Computed values

Compound & Symmetry & Theory & Remark & Volume [Å³ per atom] & expt. \\
\hline
monoclinic ZnCsBr₃ & No. 12 & PBEsol & - & 35 & - \\
Ca2MnBiO6 & C2/m & MACE-MPA-0 (machine-learned potential) & not the ground state & 13 & - \\
Ag4Hg2Ge2TeS3Se4 & P1 & PET-OMat-S+D3(BJ) (machine-learned potential) & - & 25 & - \\
HfZrTiS6 & Cm & r²SCAN+D3(BJ) & - & 21 & - \\
monoclinic Mg₃Sr₂BaO₆ & No. 5 & HSEsol & - & 15 & - \\
monoclinic Al₂Li₂SeTe₃ & No. 5 & HSE06 & - & 28 & - \\
FeBiO4 & Cmmm & r2SCAN & - & 12 & - \\
Rb2CrCl4 & I4/mmm & vdW-DF-cx & - & 28 & volume = 29.78 Å³/atom (diffraction) \\
tetragonal GaCu₂In & No. 123 & PET-OMAD-S (machine-learned potential) & - & 15 & - \\
MgGaAlSe2Te2 & C2 & LDA & - & 27 & - \\
orthorhombic Ca₂Cs₄Cl₄IBr₃ & No. 38 & PET-OMAD-S (machine-learned potential) & - & 37 & - \\
rhombohedral NiTaSi & No. 166 & PBEsol & - & 15 & - \\
monoclinic Al₄FeMnMo₆C₄ & No. 8 & PET-OMat-S (machine-learned potential) & - & 13 & - \\
WSSe & Pmma & rVV10 & - & 20 & - \\
orthorhombic HgSe & No. 36 & SOGGA & - & 29 & HgSe (F-43m): volume = 27.98 Å³/atom (diffraction) \\
monoclinic Sn₄AuNi & No. 14 & r2SCAN & - & 23 & - \\
rhombohedral TaHf₃Sb₄ & No. 146 & PBEsol & - & 21 & - \\
Ca3MgTi4O12 & Pm & HSE06 & - & 11 & - \\
tetragonal InMgCa & No. 129 & PET-OMAD-S (machine-learned potential) & - & 27 & - \\
monoclinic NiZrHfGeSi & No. 8 & PBEsol & - & 16 & - \\
zinc-blende CdSe & - & PET-MAD-S 1.6 (machine-learned potential) & - & 29 & CdSe (P63mc): volume = 28.05 Å³/atom (diffraction) \\
tetragonal PdRhBaSb₂ & No. 129 & PBEsol & - & 23 & - \\
BaPbTi2O6 & Pmm2 & MACE-MPA-0+D3(BJ) (machine-learned potential) & - & 13 & - \\
fluorite-type RaF₂ & - & PBEsol & - & 21 & volume = 21.65 Å³/atom (diffraction) \\
tetragonal Au₄NiCoMg₆ & No. 139 & EAM (force field) & doubtful: it relaxed to a cell whose proportions differ from the given one's by over 8% & 18 & - \\
rhombohedral Sn₂In₄Ag₃Au₃Pd₃ & No. 146 & PBEsol & - & 20 & - \\
orthorhombic Pd₂Rb₃CsH₄ & No. 38 & r2SCAN & - & 25 & - \\
tetragonal CoRuSc₂ & No. 123 & PET-OMat-S (machine-learned potential) & - & 16 & - \\
tetragonal Ti₅Se₄ & No. 87 & r2SCAN & - & 18 & - \\
monoclinic BiBaBO₄ & No. 12 & r²SCAN+D3(BJ)-ATM & - & 15 & - \\
tetragonal Rh₃Mn₂Li & No. 123 & PBEsol & - & 13 & - \\
cubic Ru₁₂W & No. 204 & r2SCAN & - & 14 & - \\